* ordered Hf₀.₅Zr₀.₅S₂ (P2/m), ε_[010] = -2%, uniaxial: r2SCAN+D3(BJ) cell volume per atom 23 Å³/atom
* ordered Cs₀.₅K₀.₅Se₀.₅S₀.₅ (P3m1): r²SCAN cell volume per atom 38 Å³/atom
* Fr2PI5 (I4mm): PET-MAD-S 1.6 (machine-learned potential) cell volume per atom 48 Å³/atom
* BeZn₅SSe₅ (Pm), at a pressure of 1.5 GPa: PET-MAD-S 1.6+D3(BJ) (machine-learned potential) cell volume per atom 20 Å³/atom
* LuNbO₄ (F4̄3m): BEEF-vdW cell volume per atom 32 Å³/atom
* In₂SiSTe₂ (P3m1): SevenNet-0 (machine-learned potential) cell volume per atom 28 Å³/atom
* ordered LaSc₀.₅In₀.₅N₂ (P4/mmm): GGA-PBEsol cell volume per atom 15 Å³/atom
* 15R-SiC, -0.8% isotropic strain within the (112̄0) plane: HSE06 cell volume per atom 10 Å³/atom; vs experiment: unstrained SiC (P3m1): volume 10.35 Å³/atom (diffraction)
* Hf₂VCN₂ (Imm2): GGA-PBEsol (remark: not the ground state; doubtful) cell volume per atom 11 Å³/atom
* Mg2Pb2SnS5 (R3m), -2.4% uniaxial strain along [0001]: r2SCAN+rVV10+SOC cell volume per atom 22 Å³/atom
* K₂CuIrH₆ (P3̄m1), +0.5% isotropic strain within the (0001) plane: MACE-MPA-0+D3(BJ) (machine-learned potential) cell volume per atom 13 Å³/atom
* CuAu-ordered InCuTe₂ (P4̄m2): r²SCAN cell volume per atom 30 Å³/atom; vs experiment: InCuTe2 (I-42d): volume 29.33 Å³/atom (diffraction)
* RbLiCd3O4 (Cm), -0.5% uniaxial strain along [010]: r²SCAN cell volume per atom 15 Å³/atom
* vacancy-ordered double perovskite Cs₂HfI₆: PET-MAD-S 1.6 (machine-learned potential) cell volume per atom 45 Å³/atom; vs experiment: volume 43.46 Å³/atom (diffraction)
* PbSe2 (I4/mcm): r²SCAN cell volume per atom 27 Å³/atom
* Ag₂In₄Ni₂BiSb₃ (C2): GGA-PBEsol cell volume per atom 21 Å³/atom
* L1₂-ordered Pt₃Ag, ε_[110] = -1%, uniaxial: EAM (force field) cell volume per atom 15 Å³/atom; vs experiment: unstrained Pt3Ag (Pm-3m): volume 14.83 Å³/atom (diffraction)
* Ta₃W₂N₅ (P6̄m2): GGA-PBEsol cell volume per atom 10 Å³/atom
* GaAl4As3P2 (R3m): PET-OMAD-S (machine-learned potential) cell volume per atom 22 Å³/atom
* NbZrAg (I4mm): r2SCAN+SOC cell volume per atom 19 Å³/atom
* ordered LiInS₀.₅Te₁.₅ (C2): GGA-PBEsol cell volume per atom 30 Å³/atom
* ordered In₀.₂₅Al₀.₇₅As₀.₂₅Sb₀.₇₅ (R3m): HSE06 cell volume per atom 29 Å³/atom
* Ba₂TlNbO₆ (Fm3̄m): GGA-PBEsol cell volume per atom 15 Å³/atom
* TiRhSn (P63/mmc): PET-OMAD-S (machine-learned potential) cell volume per atom 16 Å³/atom